Computed values

rock-salt YSb, fixed YBi cell by CHGNet 0.3.0 (machine-learned potential) => shear modulus (Hill average) 10.19 GPa, Young's modulus (Hill average) 27.79 GPa, elastic constant C11 50.79 GPa, elastic constant C12 25.54 GPa, elastic constant C44 8.83 GPa, Poisson's ratio (Hill average) 0.364
CdZnO₂ (R3m) by PET-OMat-S (machine-learned potential) => shear modulus (Hill average) 28.19 GPa, Young's modulus (Hill average) 77.45 GPa, elastic constant C11 140.8 GPa, elastic constant C12 74.90 GPa, elastic constant C13 76.73 GPa, elastic constant C33 193.8 GPa
Sc4AlN5 (R-3m) by MACE-MPA-0+D3(BJ) (machine-learned potential) => shear modulus (Hill average) 162.9 GPa, Young's modulus (Hill average) 393.5 GPa, elastic constant C11 450.7 GPa, elastic constant C12 125.2 GPa, elastic constant C13 96.75 GPa, elastic constant C33 479.0 GPa
ZrSiC2 (P3m1) by PET-MAD-S 1.6 (machine-learned potential) => shear modulus (Hill average) 79.81 GPa, Young's modulus (Hill average) 206.0 GPa, elastic constant C11 296.1 GPa, elastic constant C12 87.37 GPa, elastic constant C13 89.28 GPa, elastic constant C33 357.3 GPa
Co₅Cu (P6̄m2) by SevenNet-0 (machine-learned potential) => shear modulus (Hill average) 50.76 GPa, Young's modulus (Hill average) 140.6 GPa, elastic constant C11 307.1 GPa, elastic constant C12 193.8 GPa, elastic constant C13 124.7 GPa, elastic constant C33 329.0 GPa
FeIr₃PtNi₃ (P4̄m2) by PET-OMat-S (machine-learned potential) => shear modulus (Hill average) 110.0 GPa, Young's modulus (Hill average) 280.1 GPa, elastic constant C11 308.8 GPa, elastic constant C12 165.4 GPa, elastic constant C13 151.9 GPa, elastic constant C33 294.7 GPa
beta-GaS (P6₃/mmc) by PBE+D3(BJ) => shear modulus (Hill average) 21.39 GPa, Young's modulus (Hill average) 53.35 GPa, elastic constant C11 109.9 GPa, elastic constant C12 29.64 GPa, elastic constant C13 10.73 GPa [measured: C11 = 122 GPa (Brillouin scattering by Polian et al.), C12 = 33 GPa (295 K, ultrasound), C13 = 15 GPa (295 K, ultrasound)]
SiGe (Pmma) by LDA => shear modulus (Hill average) 56.21 GPa, Young's modulus (Hill average) 137.1 GPa, Poisson's ratio (Hill average) 0.219, Vickers hardness (empirical estimate) 8.488 GPa, longitudinal speed of sound in a polycrystal 6.296 km/s